Compound; Space group; Case; Functional; Remark; Cell volume per atom [A^3/atom]; experimental value
orthorhombic C₆H₂Br₂N₂O; P2₁2₁2₁; at 4 GPa; rVV10; -; 11.8; C6H2Br2N2O (P212121) at ambient pressure: volume = 13.87 Å³/atom (200 K, diffraction)
monoclinic Ag₂CoLa₄; C2/m; at 6 GPa; HSEsol+SOC; -; 23.6; -
hexagonal OZr₃; P6₃22; at 10 GPa; DFT-PBEsol; -; 16.4; OZr3 (R-3c) at ambient pressure: volume = 17.83 Å³/atom (diffraction)
hexagonal BaSe₃Ti; P6₃/mmc; uniaxially strained by +1% along [0001]; rMS-RPBEl; -; 27.2; -
rhombohedral S₆SeSn₇; R-3; +1.5% equibiaxial strain in (11-20); DFT-PBEsol; -; 24.4; -
CrCo4Ga3; P4/mmm; at 16 GPa; DFT (LDA); -; 10.4; -
monoclinic HgMg₂Se₂Te; Cm; -; optPBE-vdW; -; 30.6; -
orthorhombic CoRh₃Sc₂Sn₂; Fmmm; uniaxially strained by +3% along [100]; r2SCAN+rVV10; -; 16.1; -
trigonal Au₂Sb₂Sn; P3m1; -; DFT-PBEsol; -; 24.3; -
rhombohedral Hg₂SeTe₄Zn₃; R3m; -; SevenNet-0 (machine-learned potential); -; 31.1; -
rhombohedral AsGa₄P₆Sb₃; R3m; -; DFT-r2SCAN; -; 25.6; -
Ni8B3C; P422; -; HISS; -; 8.3; -
tetragonal AlCuGa₄Te₈; P-42m; uniaxially strained by +3% along [001]; DFT-HSE06; -; 30.9; -
orthorhombic Al₂NbO₈V; Pmma; -1.2% equibiaxial strain in (001); DFT-r2SCAN; -; 11.5; -
tetragonal CuNdSi; P4/nmm; -; DFT-r2SCAN; -; 20.0; CuNdSi (P63/mmc): volume = 20.01 Å³/atom (diffraction)
cubic K2TeBr6; Fm-3m; -2% uniaxial strain along [001]; DFT-PBEsol; -; 33.2; unstrained K2TeBr6 (Fm-3m): volume = 34.47 Å³/atom (diffraction)
CF₄ phase II; -; +1.5% equibiaxial strain in (001); r2SCAN+rVV10; -; 12.2; unstrained CF4 (C2/c): volume = 13.28 Å³/atom (diffraction)
Nb3Mo2Ru; Cmmm; -; PET-OMAD-S (machine-learned potential); -; 16.0; -
FeC6Ge2N6; P-3; -; rev-vdW-DF2; doubtful: the cell's symmetry or starting geometry may have kept it from a lower structure; 16.0; -
tetragonal HgNa₂Se₄Sn; I-42m; -; DFT-r2SCAN; -; 25.8; -
trigonal Br₆CdSn; P-3; -; MACE-MPA-0 (machine-learned potential); -; 34.6; -
monoclinic Cd₂Hg₃S₂Se₃; Cm; -2.4% equibiaxial strain in (100); DFT-r2SCAN; -; 27.3; -
orthorhombic N₂TaW; Imm2; -; DFT-HSE06; -; 10.3; -
trigonal BeCd₅Te₆; P3m1; -2.4% equibiaxial strain in (11-20); DFT-PBEsol; -; 31.2; -
monoclinic AsPTe₃; C2/m; -; r2SCAN+D4+SOC; -; 27.4; -
orthorhombic CoMo₅Nb₆; Immm; -; DFT-r2SCAN; -; 16.3; -
triclinic Sn₂Te₃; P1; +1% equibiaxial strain in (001); DFT-PBEsol; -; 31.3; -
tetragonal AlKSe₂; I4/mcm; -; DFT-r2SCAN; -; 26.1; -
RbErS2; R-3m; -2% uniaxial strain along [1-100]; SevenNet-0 (machine-learned potential); -; 27.0; unstrained RbErS2 (R-3m): volume = 26.67 Å³/atom (293 K, diffraction)
trigonal CoH₆K₂Mg; P-3m1; at 2.5 GPa; PET-OMAD-S (machine-learned potential); -; 12.5; -
rhombohedral B₂Cr; R-3m; -; OFR2; -; 7.8; B2Cr (P6/mmm): volume = 7.82 Å³/atom (diffraction)
cubic Mo₅V₃; Im-3m; -; DFT (LDA); -; 14.0; -